DFT results

[DFT (PBEsol)] ZnV2O6 in C2, +1.8% shear strain between [010] and [001]: calculated band gap = 2.55 eV [experiment: unstrained ZnV2O6 (C2/m): band gap = 2.09 eV (powder, diffuse reflectance)]
[HSE06 hybrid DFT] ordered FrBr₀.₇₅I₀.₂₅ in Cmmm: calculated band gap = 4.60 eV
[DFT-LDA] Ba2Sc2O5 in P4/mmm: calculated band gap = 1.53 eV
[DFT (PBEsol)] BaSr2CaSe4 in P2/m: calculated band gap = 1.89 eV
[DD-RSH-CAM] K₆OTe₂ in Fm3̄m: calculated band gap = 2.73 eV
[AM05] tungsten trisulphide in Pmma: calculated band gap = 0.00 eV
[DD-PBE0] ordered Sc₀.₁₂₅Ga₀.₃₇₅Al₀.₅N in P3m1: calculated band gap = 4.30 eV
[v2-sregTM] Sc₂MnNi₂Sn in P3̄m1, fixed Sc₂MnRu₂Sn cell: calculated band gap = 0.00 eV